{"compound": "hexagonal CdZnSe2", "space_group": "P63mc, hexagonal", "method": "GGA-PBEsol", "remark": "without LO-TO splitting", "top optical phonon [cm-1]": 232}
{"compound": "Zn3HgSeTe3", "space_group": "R3m", "method": "PET-OMat-S (machine-learned potential)", "remark": "without LO-TO splitting", "top optical phonon [cm-1]": 185}
{"compound": "LiAu2", "space_group": "P6/mmm", "method": "GGA-PBEsol", "remark": "without LO-TO splitting", "top optical phonon [cm-1]": 210}
{"compound": "B2 YRh", "system": "-1.5% uniaxial deformation along [001]", "method": "PET-OMAD-S (machine-learned potential)", "remark": "without LO-TO splitting", "top optical phonon [cm-1]": 149}
{"compound": "trigonal PbPtS4", "space_group": "P-3m1, trigonal", "system": "lattice fixed to that of SnPtS4", "method": "optB88-vdW", "remark": "without LO-TO splitting", "top optical phonon [cm-1]": 317}
{"compound": "w-indium nitride", "system": "+3.6% [0001]/[1-100] shear strain", "measured": "InN (F-43m): highest zone-centre phonon 457 cm⁻¹ (film, Raman scattering)", "method": "GGA-PBEsol", "remark": "without LO-TO splitting", "top optical phonon [cm-1]": 560}
{"compound": "SnHg4SeTe4", "space_group": "R3m", "method": "PET-OMAD-S (machine-learned potential)", "remark": "without LO-TO splitting", "top optical phonon [cm-1]": 140}
{"compound": "CdI2-type platinum diselenide", "method": "PBE+D3(BJ)", "remark": "without LO-TO splitting", "top optical phonon [cm-1]": 217}
{"compound": "rhombohedral YInGa2O6", "space_group": "R3, rhombohedral", "method": "MACE-MPA-0 (machine-learned potential)", "remark": "without LO-TO splitting", "top optical phonon [cm-1]": 604}
{"compound": "CdCl2-type NiCl2", "space_group": "R-3m", "system": "+2% biaxial strain in the (0001) plane, other dimensions held", "method": "rev-vdW-DF2", "remark": "without LO-TO splitting", "top optical phonon [cm-1]": 254}
{"compound": "trigonal TaW2MoS8", "space_group": "P3m1, trigonal", "method": "GFN1-xTB (tight binding)", "remark": "doubtful: it relaxed to a cell whose proportions differ from the given one's by over 8%; without LO-TO splitting", "top optical phonon [cm-1]": 445}
{"compound": "RuCoNi", "space_group": "I4mm", "method": "SevenNet-l3i5 (machine-learned potential)", "remark": "without LO-TO splitting", "top optical phonon [cm-1]": 347}
{"compound": "rhombohedral MgScAlO4", "space_group": "R3m, rhombohedral", "system": "P = 4 GPa", "measured": "MgScAlO4 (alloy, R-3m) at ambient pressure: highest zone-centre phonon 840 cm⁻¹ (polarised Raman scattering)", "method": "GGA-PBEsol", "remark": "without LO-TO splitting", "top optical phonon [cm-1]": 740}
{"compound": "orthorhombic In2GaP3", "space_group": "Imm2, orthorhombic", "method": "r²SCAN", "remark": "without LO-TO splitting", "top optical phonon [cm-1]": 365}
{"compound": "trigonal MgCd5Se6", "space_group": "P3m1, trigonal", "method": "GGA-PBEsol", "remark": "without LO-TO splitting", "top optical phonon [cm-1]": 292}
{"compound": "nitratine (sodium nitrate)", "system": "+1.2% biaxial strain parallel to (0001)", "measured": "NaNO3 (R-3c): highest zone-centre phonon 1384 cm⁻¹ (powder, film, micro-Raman)", "method": "GGA-PBEsol", "remark": "without LO-TO splitting", "top optical phonon [cm-1]": 1410}
{"compound": "MgZn", "space_group": "Pm-3m", "system": "at 2.5 GPa", "method": "PET-MAD-S 1.6 (machine-learned potential)", "remark": "without LO-TO splitting", "top optical phonon [cm-1]": 241}
{"compound": "beta-silicon carbide", "system": "+1% uniaxial deformation along [001]", "measured": "unstrained SiC (3C (zinc blende), F-43m): highest zone-centre phonon 797.5 cm⁻¹ (292 K, FTIR reflectance)", "method": "GGA-PBEsol", "remark": "without LO-TO splitting", "top optical phonon [cm-1]": 801}
{"compound": "orthorhombic WTa3Si4", "space_group": "Pmm2, orthorhombic", "method": "PET-MAD-S 1.6 (machine-learned potential)", "remark": "doubtful: it relaxed to a cell whose proportions differ from the given one's by over 8%; without LO-TO splitting", "top optical phonon [cm-1]": 405}
{"compound": "PtCuAl2", "space_group": "P-3m1", "method": "GGA-PBE", "remark": "without LO-TO splitting", "top optical phonon [cm-1]": 262}
{"compound": "trigonal PbHgSe2", "space_group": "P3m1, trigonal", "method": "PET-OMat-S+D3(BJ) (machine-learned potential)", "remark": "without LO-TO splitting", "top optical phonon [cm-1]": 168}
{"compound": "HfZrSn2Se8", "system": "nanosheet, uniaxially strained in-plane by +1.2%, normal to a shortest lattice vector", "method": "GGA-PBEsol", "remark": "without LO-TO splitting", "top optical phonon [cm-1]": 234}
{"compound": "BCT-zinc oxide", "measured": "ZnO (P63mc): highest zone-centre phonon 552 cm⁻¹ (the silent B1 mode, at 10 K, by inelastic neutron scattering, on a single crystal)", "method": "BLYP", "remark": "without LO-TO splitting", "top optical phonon [cm-1]": 572}
{"compound": "tetragonal La2RuGaO6", "space_group": "P4/mmm, tetragonal", "method": "MACE-MPA-0 (machine-learned potential)", "remark": "without LO-TO splitting", "top optical phonon [cm-1]": 682}
{"compound": "hexagonal SiO2 (silica)", "space_group": "P6322, hexagonal", "system": "P = 6 GPa", "measured": "SiO2 (P42/mnm) at ambient pressure: highest zone-centre phonon 966.2 cm⁻¹ (Raman)", "method": "Tersoff (force field)", "remark": "without LO-TO splitting", "top optical phonon [cm-1]": 1316}
{"compound": "hexagonal TiAl (titanium aluminide)", "space_group": "P-6m2, hexagonal", "system": "+1.6% biaxial strain parallel to (11-20)", "method": "r²SCAN", "remark": "without LO-TO splitting", "top optical phonon [cm-1]": 334}
{"compound": "Al4ISe2S", "space_group": "Cm", "method": "PET-MAD-S 1.6 (machine-learned potential)", "remark": "without LO-TO splitting", "top optical phonon [cm-1]": 518}
{"compound": "tetragonal GaAlBi2", "space_group": "P-4m2, tetragonal", "method": "GGA-PBE", "remark": "without LO-TO splitting", "top optical phonon [cm-1]": 275}
{"compound": "hcp Ru", "space_group": "P63/mmc", "system": "+0.75% biaxial strain in the (0001) plane", "method": "optB86b-vdW", "remark": "without LO-TO splitting", "top optical phonon [cm-1]": 261}
{"compound": "SiGe", "space_group": "Pmma", "system": "+1.8% shear strain between [010] and [100]", "measured": "Si0.5Ge0.5 (diamond-type random alloy, Fd-3m): highest zone-centre phonon 490 cm⁻¹ (film, 300 K, Raman scattering)", "method": "GGA-PBE", "remark": "without LO-TO splitting", "top optical phonon [cm-1]": 467}
{"compound": "tetragonal LiCu6Cd", "space_group": "P4/mmm, tetragonal", "method": "PET-OMat-S (machine-learned potential)", "remark": "without LO-TO splitting", "top optical phonon [cm-1]": 424}
{"compound": "hexagonal AuPd4In3", "space_group": "P-6m2, hexagonal", "method": "PET-OMat-S (machine-learned potential)", "remark": "without LO-TO splitting", "top optical phonon [cm-1]": 191}